Computed values

- (0001)-oriented Zr3N2S2 surface (space group #166): r2SCAN+D4 work function Φ 5.75 eV
- Pt3GeO8 (space group C2/m): r2SCAN B0 240 GPa
- AgCuMgSiS4 (space group I-4): HSE06 formation energy from the elements -0.79 eV atom⁻¹
- Ca2NiOs3 (space group #194): r2SCAN magnetization M 0.00 μB/atom
- Ag2(AsF6)F (space group #227): r2SCAN+rVV10 modulus of elasticity in shear 5 GPa, tensile modulus 15 GPa
- (10-11)-oriented Ba2CdMnO4 surface (space group #152), another cut: r2SCAN+U surface energy σ 0.77 J m-2
- Y3Pt4Al7 (space group C2/m), (111) surface: r2SCAN surface energy σ 1.55 J m-2
- NaLiCaBr4 (space group #62): PBEsol ΔSCF, scaled to measurement estimated energy of the first Ce³⁺ 4f–5d absorption band 3.67 eV